First-principles data

## Zr3V3C4 (P3m1)
PBEsol results
volume: 12.9 Å³ per atom

## PdSi (Pm-3m, #221), at 1.5 GPa
PBE results
volume: 14.4 Å³ per atom
experiment: PdSi (Pnma) at ambient pressure: volume 14.51 Å³/atom (diffraction)

## Zr4AgCu (C2/m, #12)
r2SCAN results
volume: 20.3 Å³ per atom

## PtAg2 (I4/mmm, #139)
EAM (force field) results
volume: 15.9 Å³ per atom

## KLaZr2O6 (I-42m, #121), -3.6% biaxial strain in the (001) plane
SevenNet-l3i5 (machine-learned potential) results
volume: 13.7 Å³ per atom

## NbPtNi2Si4 (Pm, #6)
PET-OMat-S (machine-learned potential) results
volume: 14.4 Å³ per atom

## RbAgI2 (P-3m1), at 2 GPa
WC results
volume: 33.6 Å³ per atom

## Pb3CdSeTe3 (Pmmm, #47)
GFN1-xTB (tight binding) results
volume: 28.6 Å³ per atom

## ThCr2Si2-type LaCo2P2 (I4/mmm)
PBEsol results
volume: 15.4 Å³ per atom

## YNbO4 (P-4m2, #115), at 1.5 GPa
revPBE results
volume: 12.0 Å³ per atom
experiment: YNbO4 (C2/c) at ambient pressure: volume 12.36 Å³/atom (diffraction)

## antiperovskite Ti3AlC
LDA results
volume: 13.8 Å³ per atom

## Li2Ag4S3 (P-3m1, #164)
LDA results
volume: 16.7 Å³ per atom

## InGaTe2 (I222), at 2 GPa
LDA results
volume: 25.9 Å³ per atom

## tetragonal CaTiO3 (I4/mcm), +1.2% biaxial strain in the (001) plane
r2SCAN results
volume: 11.4 Å³ per atom
experiment: unstrained CaTiO3 (I4/mcm): volume 11.76 Å³/atom (298 K, diffraction)

## 1T-TiSe2, +1% biaxial strain in the (0001) plane
LDA results
volume: 20.0 Å³ per atom
experiment: unstrained TiSe2 (P-3m1): volume 21.60 Å³/atom (diffraction)

## HfZrTi2O8 (C222), +0.75% biaxial strain in the (001) plane
PBEsol results
volume: 12.7 Å³ per atom